| Crystal | Space group | Method | ΔE_f [eV per atom] | measured |
|---|---|---|---|---|
| SrRhF6 | R-3 | DFT-r2SCAN | -2.68 | - |
| Sc₁₂Mg₃Zr | P4/mmm, #123 | DFT-r2SCAN | 0.04 | - |
| C₁₉H₁₁Cl₂F₃N₄O | Cc, #9 | r2SCAN+rVV10 | -0.20 | - |
| Rb₄CdPu₃S₈ | R3̄m, #166 | r2SCAN+rVV10 | -1.71 | - |
| C₁₀H₁₄Br₂Ru | P1̄, #2 | r2SCAN+rVV10 | -0.15 | - |
| monoclinic Na₂Co₂TeO₆ | - | r2SCAN+U | -1.55 | - |
| Hf₉Mo₄As | P6₃/mmc, #194 | DFT-r2SCAN | -0.29 | - |
| Pd₁₅AuSn₄ | P4/mmm, #123 | DFT-r2SCAN | -0.40 | - |
| Mg₃InGa₇ | Cmcm, #63 | DFT-r2SCAN | -0.03 | - |
| LiTlS | P4/nmm, #129 | r2SCAN+rVV10 | -0.93 | - |
| MnFe₃Co₈Ga₄ | R3̄m, #166 | DFT-r2SCAN | -0.25 | - |
| PuGeF₆ | R3̄m, #166 | r2SCAN+U | -3.10 | - |
| FeRhIr₂ | P4/mmm, #123 | DFT-r2SCAN | -0.07 | - |
| Cs₂BeO₂ | C2/m, #12 | DFT-r2SCAN | -1.95 | - |
| La₆Mg₂₃N | Fm3̄m, #225 | DFT-r2SCAN | -0.22 | - |
| K2ZrIrO6 | Fm-3m | DFT-r2SCAN | -2.06 | - |
| Ta2VSe2S4 | Cm | r2SCAN+rVV10 | -1.09 | - |
| RhIr5Al6 | Cmmm | DFT-r2SCAN | -1.06 | - |
| MgTiAuZn | F-43m | DFT-r2SCAN | -0.34 | - |
| YbGa₆ | P4/nbm, #125 | DFT-r2SCAN | -0.31 | - |
| VWIrPt | Pmmm, #47 | DFT-r2SCAN | -0.43 | - |
| Os₃H₂C₈O₈S₂ | C2/c, #15 | r2SCAN+rVV10 | -0.65 | - |
| Ca₆Mg₂₃ | Fm3̄m, #225 | DFT-r2SCAN | -0.07 | - |
| Sc₂CuAg₃ | P4mm, #99 | DFT-r2SCAN | -0.26 | - |
| Ba2Co2ClF7 | P21/m | r2SCAN+U | -3.15 | - |
| Tl₃ScNp₂Te₆ | C2/m, #12 | r2SCAN+rVV10 | -1.03 | - |
| Sr₂Zn₇Si | P4̄m2, #115 | DFT-r2SCAN | -0.25 | - |
| Sc6Mg5Bi | Cmmm | DFT-r2SCAN | -0.16 | - |
| TiNbSn | P6₃/mmc, #194 | DFT-r2SCAN | -0.32 | - |
| TlHg₃Cl₇ | C2/m, #12 | r2SCAN+rVV10 | -0.91 | - |
| NaCuPaSe3 | Cmcm | DFT-r2SCAN | -1.29 | - |
| NiGa | P6/mmm, #191 | DFT-r2SCAN | -0.40 | NiGa (Pm-3m): formation enthalpy -89.7 kJ/mol (give or take 0.02, by high-temperature direct synthesis calorimetry) |